DFT results

- La-Ni-Ga compound La3Ni6Ga2 (Im-3m), (211) surface, spin-paired calculation: r2SCAN work function 2.59 eV
- luzonite-type In3GaAs4 (P-43m): HSE06 with spin-orbit coupling calculated band gap 0.46 eV [measured: In0.75Ga0.25As (alloy, F-43m): band gap = 0.57 eV (12 K, band-to-band photoluminescence peak)]
- beta′-TiCu4: r2SCAN bulk modulus 160 GPa
- Y2TiN (Immm): r²SCAN+rVV10 density 4.77 g/cm³, energy above competing phases 99 meV/atom, cohesive energy 5.57 eV/atom, states at Fermi level 0.58 per eV per atom
- In15TcSe16S8 (P1): r²SCAN+rVV10 formation energy -0.56 eV per atom
- rocksaline MgWN2: r2SCAN net magnetic moment 0.00 μB per atom
- CaMg8Hg3Se12 (calcium magnesium mercury selenide) (P1), (100) surface: r2SCAN (remark: may be polar) surface energy 0.61 J/m²
- N-Nb2O5: HSE06 calculated least direct gap 3.48 eV, calculated band gap with spin-orbit coupling 3.04 eV [measured: Nb2O5 (orthorhombic, Pbam): band gap = 3.5 eV; Nb2O5 (phase not stated): band gap = 3.4 eV (approximate)]